1. orthorhombic sodium borohydride (NaBH4) (Cmcm, #63): GGA-PBEsol crystal density 1.091 g/cm³, mean nearest-neighbor separation 1.398 angstrom, unit cell dimension a 6.180 angstrom, lattice parameter b 5.798 angstrom, c lattice constant 6.429 angstrom, mean first-shell distance at the H site 1.228 angstrom [measured: NaBH4 (phase not stated): density = 1.07 g/cm³ (298 K, cubic crystals)]
2. orthorhombic ZrHf2Er (Pmm2, #25): GGA-PBEsol crystal density 11.10 g/cm³, mean nearest-neighbor separation 3.132 angstrom, unit cell dimension a 3.211 angstrom, lattice parameter b 5.109 angstrom, c lattice constant 5.614 angstrom, mean distance d_avg of the 12 nearest atoms from the Er site 3.207 angstrom
3. tetragonal CuLiH2 (P4/mmm, #123): r2SCAN meta-GGA crystal density 3.831 g/cm³, mean nearest-neighbor separation 1.810 angstrom, unit cell dimension a 3.374 angstrom, c lattice constant 2.761 angstrom, mean distance d_avg of the 4 nearest atoms from the Cu site 1.687 angstrom
4. CsCl-type LiPd: GGA-PBEsol crystal density 7.292 g/cm³, mean nearest-neighbor separation 2.559 angstrom, unit cell dimension a 2.955 angstrom, mean distance d_avg of the 8 nearest atoms from the Li site 2.559 angstrom [measured: a = 2.977 Å (diffraction)]
5. cubic TlLa3 (Pm-3m, #221), (001) biaxial strain, ε = +0.5%: GGA-PBEsol crystal density 8.371 g/cm³, mean nearest-neighbor separation 3.512 angstrom, shortest La–X distance (X in the first shell) 3.512 angstrom, largest La–ligand distance in the first coordination shell 3.531 angstrom, perpendicular strain ε_⊥ along the (001) normal -0.589 %
6. rhombohedral VAgTe2 (R-3m, #166): GGA-PBEsol (remark: not the ground state) crystal density 7.497 g/cm³, mean nearest-neighbor separation 2.803 angstrom, unit cell dimension a 3.848 angstrom, c lattice constant 21.46 angstrom, mean distance d_avg of the 6 nearest atoms from the V site 2.752 angstrom
7. monoclinic WCu2Na2O6 (C2/m, #12): GGA-PBEsol crystal density 5.568 g/cm³, mean nearest-neighbor separation 1.996 angstrom, unit cell dimension a 5.844 angstrom, lattice parameter b 8.491 angstrom, c lattice constant 6.029 angstrom, conventional unit-cell parameter β 115.4 degrees
8. BaSrHfSnO6 (I-4): GGA-PBE crystal density 7.205 g/cm³, mean nearest-neighbor separation 2.214 angstrom, unit cell dimension a 5.843 angstrom
9. α-MgH2 (P42/mnm): r2SCAN meta-GGA crystal density 1.450 g/cm³, mean nearest-neighbor separation 1.932 angstrom, unit cell dimension a 4.485 angstrom, c lattice constant 2.997 angstrom, min. NN distance for Mg 1.932 angstrom [measured: density = 1.45 g/cm³, a = 4.517, c = 3.02 Å (tetragonal)]
10. cubic Re2VAl (F-43m, #216), -1.5% strain applied along the [001] axis: GGA-PBEsol crystal density 13.37 g/cm³, mean nearest-neighbor separation 2.629 angstrom, shortest Al–X distance (X in the first shell) 2.629 angstrom, largest Al–ligand distance in the first coordination shell 2.629 angstrom, ⟨ε_⊥⟩ 0.657 %
11. tetragonal germanium dioxide (GeO2) (I41/amd, #141): GGA-PBEsol crystal density 5.525 g/cm³, mean nearest-neighbor separation 1.874 angstrom, unit cell dimension a 3.720 angstrom, c lattice constant 9.089 angstrom, min. NN distance for Ge 1.874 angstrom [measured: GeO2 (phase not stated): density = 4.28 g/cm³]
12. hexagonal Ca2AsBr (P-6m2, #187): GGA-PBEsol crystal density 3.032 g/cm³, mean nearest-neighbor separation 2.896 angstrom, unit cell dimension a 5.066 angstrom, c lattice constant 5.791 angstrom, mean first-shell distance at the Ca site 2.908 angstrom